First-principles data

According to r2SCAN, trigonal In5 Si2 (P3m1, #156) has a volumetric mass density of 5.90 g/cm3, a cohesive energy (E_coh) of 3.04 eV atom⁻¹ and a Fermi-level density of states of 0.28 per eV per atom.
At the r2SCAN level, the (11-20) rhombohedral Ge2 S6 V3 surface (R-3, #148) (remark: perhaps lowered by a distortion) shows a surface energy per unit area of 0.8 J m-2.
At the r2SCAN level, La2Co4Al (P-6m2) shows a formation energy per atom of 0.0 eV atom⁻¹.
Experimentally, FeGaO3 (Pna21) has an ordered moment of 3.9 μB (for Fe, Fe1 site) and a saturation moment per atom of 0.09 μB (orthorhombic Pc2_1n, ceramic, 5 K, vibrating sample magnetometry). According to HSE06, orthorhombic FeGaO3 (Pna21) has a maximum local magnetic moment of 3.92 Bohr magnetons, a saturation magnetic polarisation J_s of 0.00 T and an energy advantage of parallel spin alignment over the best alternative arrangement of -155 meV per magnetic atom.
According to r2SCAN, MnFe3Ge4 (Cm) has a formation energy per atom of 0.0 eV atom⁻¹.
According to r²SCAN+U, BiWO4 (P-1) has a total magnetic moment per atom of 0.0 μ_B/atom.
At the r²SCAN+rVV10 level, orthorhombic Fe1 Ge1 S2 (Pnma, #62) shows a theoretical band gap of 0.3 eV.
At the r2SCAN level, the (11-22) hexagonal Cr2 Ge2 Hf1 Ti1 surface (P-62m, #189) shows a surface energy per unit area of 1.8 J m-2.
According to r2SCAN, the (1 1 0) orthorhombic Lu1 N3 Tc1 surface (Pnma, #62) has a work function φ of 5.5 eV.
At the r²SCAN+rVV10 level, rhombohedral As1 Te2 Tl1 (R-3m, #166) shows a bulk modulus of 39 GPa.
At the r2SCAN level, monoclinic Mn1 O8 Tc3 (C2/m, #12) (remark: the magnetic order is undecided) shows a total magnetic moment per atom of 0.0 μ_B/atom.
At the HSE06 with spin-orbit coupling level, CuAlSn2As4 (I-4) shows an E_g,dir − E_g (HSE06+SOC) of 0.00 eV and a HSE06 band gap reduction due to spin-orbit coupling of 0.10 eV.
According to r2SCAN, triclinic Co2 N3 Nb1 Sr1 (P1, #1) has a volumetric mass density of 6.38 g/cm3, a cohesive energy (E_coh) of 5.06 eV atom⁻¹ and a Fermi-level density of states of 0.22 per eV per atom.
At the r²SCAN+U level, BiCu2O2(PO4) (Pnma) shows a total magnetic moment per atom of 0.0 μ_B/atom.
At the r²SCAN+U level, monoclinic F2 O4 Ru2 V1 (C2/m, #12) shows a total magnetic moment per atom of 0.0 μ_B/atom.
At the r2SCAN level, the (11-20) rhombohedral Mn7 Nb3 V2 surface (R3m, #160) shows a surface energy per unit area of 2.2 J m-2.
At the PBEsol level, orthorhombic Cu1 V1 (Pbcm, #57) shows a volumetric mass density of 7.81 g/cm3 and a Fermi-level density of states of 0.70 per eV per atom.
According to the learned potential PET-MAD, at its own relaxed structure and not DFT's, monoclinic H2 Li2 P2 Zn3 (P21, #4) has a MLIP-relaxed volume of 15.04 Å^3/atom, a formation energy from a machine learning potential at its own optimized geometries of -0.421 eV atom⁻¹ and a formation energy with respect to competing phases, with relaxations and energies from the same ML interatomic potential of 24 meV atom⁻¹.
According to r²SCAN+U, Cu3Ir4O12 (Im-3) has a volumetric mass density of 9.41 g/cm3, an energy above the convex hull of competing phases of 63 meV atom⁻¹ and a Fermi-level density of states of 0.42 per eV per atom.
According to r2SCAN, tetragonal C2 Co2 La1 Y1 (P-4m2, #115) has a shear modulus of 50 GPa and a Young modulus of 133 GPa.
According to r2SCAN, tetragonal Ga1 Mn2 Po1 (P4/nmm, #129) has a cell volume per atom of 22 Å^3/atom.
According to r²SCAN+U, the (11-26) surface of MgTi3V9O16 (R-3m) has a surface energy per unit area of 1.6 J m-2.
At the r²SCAN+U level, GaAlV4O8 (I-4m2) shows a bulk modulus of 210 GPa.
At the r²SCAN+U level, Ni6O7 (P-1) shows a formation energy per atom of -1.1 eV atom⁻¹.
According to r2SCAN, monoclinic Cu1 F2 Hf1 (P2/c, #13) (no spin) has a volumetric mass density of 8.92 g/cm3, a cohesive energy (E_coh) of 5.55 eV atom⁻¹ and a Fermi-level density of states of 0.196 per eV per atom.
At the r2SCAN level, the (20-21) hexagonal B1 Si2 Ta3 Zr3 surface (P-62m, #189) shows a surface energy per unit area of 2.5 J m-2.
At the r2SCAN level, orthorhombic Be1 Mg2 O3 (Pnma, #62) shows a total magnetic moment per atom of 0.0 μ_B/atom.
According to PBEsol, the (11-23) rhombohedral Mn7 Nb4 Zr2 surface (R-3m, #166) (no spin) has a surface energy per unit area of 3.0 J m-2.
According to r2SCAN, Co2Zr2TaN5 (P-1) has a total magnetic moment per atom of 0.0 μ_B/atom.
According to r²SCAN+rVV10, monoclinic Cu5 Sb3 Th1 (P21/m, #11) has a formation energy per atom of -0.3 eV atom⁻¹.
According to HSE06, Ac2Ni2HfSb2F4 (P-3m1) has a theoretical band gap of 0.0 eV.
According to r²SCAN+rVV10, trigonal Ag3 Bi3 Ga1 Sc1 (P3m1, #156) has a formation energy per atom of -0.2 eV atom⁻¹.